Calculated properties

PbZnSSe (Pmm2, No. 25) by DFT-PBEsol => direction-averaged hole mass m$_{h}$ (harmonic mean) 0.529 m_0
NbW$_{2}$MoS$_{8}$ (P3m1, No. 156), +0.8% biaxial strain in the (0001) plane by PBE+D3(BJ) => strain-induced change in total energy 1.815 meV atom⁻¹, half-trace of the in-plane stress tensor (compression negative) 2.206 GPa
O'3-sodium nickelate by DFT-HSE06 => largest local spin magnetic moment μ$_{spin}$ 0.908 Bohr magnetons; vs experiment: ordered moment = 1 μB (monoclinic Jahn-Teller distorted layered structure, powder, for Ni, neutron diffraction)
SiGe (R$\bar{3}$m, No. 166) by DFT-PBEsol => computed energy gap 0.31 eV; vs experiment: Si0.5Ge0.5 (alloy, amorphous): optical gap = 1.45 eV (film, hydrogenated a-Si,Ge:H, about 50 at.% Ge, glow discharge, Tauc plot)
TiZrO$_{4}$ (Cmmm, No. 65) by DFT-PBEsol => direction-averaged hole mass m$_{h}$ (harmonic mean) 1.994 m_0
Sc$_{2}$In$_{3}$AlN$_{6}$ (Amm2, No. 38), -1.5% uniaxial strain along [010] by PET-MAD-S 1.6 (machine-learned potential) => atomic volume 11.4 A^3/atom
Hf2VPtSi4 (Pm), +2% uniaxial strain along [100] by DFT-PBEsol => atomic volume 15.7 A^3/atom
InGaPAs (P3m1, No. 156), -1.6% biaxial strain in the (0001) plane by DFT-PBEsol => lowest optical-branch frequency at the BZ center (negative for an imaginary mode) 48.11 1/cm
La$_{2}$NiZnS$_{6}$ (R$\bar{3}$, No. 148), +3% biaxial strain in the (0001) plane by DFT (LDA) (remark: doubtful: it includes the strain energy of another functional's geometry) => strain-induced change in total energy 32.33 meV atom⁻¹
BaSrTi2O6 (Cm), -1% uniaxial strain along [100] by rigid-ion Morse (force field) => atomic volume 12.4 A^3/atom
CaSrTi2O6 (Pmm2), -1.5% biaxial strain in the (001) plane by DFT-PBE => atomic volume 12.5 A^3/atom
Mg$_{3}$B$_{2}$S$_{6}$ (Pnnm, No. 58) by MACE-MPA-0 (machine-learned potential) => bulk modulus K 59 GPa